DFT results

Crystal	Space group	Method	Volume [Å³ per atom]	expt.
ZrTi5C6	C2/m, #12	r2SCAN	10.7	-
YFePdSi2	I-4m2, #119	r2SCAN	16.3	-
Sr2Cu(BO3)2	C2/m, #12	r2SCAN	11.9	Sr2Cu(BO3)2 (P21/c): volume = 12.26 Å³/atom (diffraction)
Be2FeF6	C2/c	r2SCAN+U	11.5	-
CaAg2	P6/mmm, #191	r2SCAN	23.3	CaAg2 (Imma): volume = 23.05 Å³/atom (diffraction)
Rb3Pb2USe6	C2/m, #12	r2SCAN+rVV10	32.1	-
Zr6Fe7	R-3m, #166	r2SCAN	16.4	-
Ac3Ga5SnO14	P321, #150	r2SCAN	14.0	-
La2Pt2Au	P4/mbm	r2SCAN	23.9	-
La2Ag2Ti3O10	I4/mmm, #139	r2SCAN	12.5	volume = 12.43 Å³/atom (diffraction)
ScFeRu	Imma, #74	r2SCAN	15.6	-
KBeScF6	P21/m, #11	r2SCAN	11.8	-
HfTiPd2Cu2In2	P-4m2, #115	r2SCAN	16.3	-
SrCaHfSnO6	F-43m, #216	r2SCAN	13.5	-
LaPtAu11	C2/m	r2SCAN	19.1	-
Ra3CoTa2O9	P-3m1	r2SCAN+U	14.3	-